Computed values

| formula | symmetry | system | experiment | functional | remark | result |
|---|---|---|---|---|---|---|
| geikielite (magnesium titanate) | No. 148 | - | formation enthalpy -1570 kJ/mol (298 K, Kubaschewski's thermochemical tables) | PET-OMat (a learned potential that was trained on PBE), at its own relaxed structure and not DFT's | - | formation energy per atom -2.95 eV/atom |
| Sr2ZnSn2OS6 | No. 113 | - | - | AM05 | - | V/N 24.7 Å³/atom |
| chromium germanium carbide MAX phase | No. 194 | - | - | r2SCAN0 | in its own antiferromagnetic order | net magnetic moment μ 0.00 μB/atom |
| rock-salt vanadium nitride | No. 225 | - | formation enthalpy -52 kcal/mol (298 K) | rVV10 | - | formation energy per atom -1.01 eV/atom |
| cadmoselite (cadmium selenide) | - | - | zone-centre LO phonon 26.1 meV (bulk) | PBE0 | - | highest zone-center phonon frequency with LO-TO splitting 205 1/cm |
| molybdenum pentafluoride | No. 12 | - | formation enthalpy -1385 kJ/mol | B3LYP | it relaxed far from the starting structure | formation energy per atom -2.71 eV/atom |
| CsSbS2 | No. 14 | structure from r2SCAN with the rVV10 vdW correction | - | DD-r2SCANH with spin-orbit coupling | - | computed band gap 3.17 eV |
| ZrSeS | No. 156 | - | - | B3LYP | it relaxed far from the starting structure | a-axis lattice constant 3.800 Å; length of lattice vector c 10.232 Å |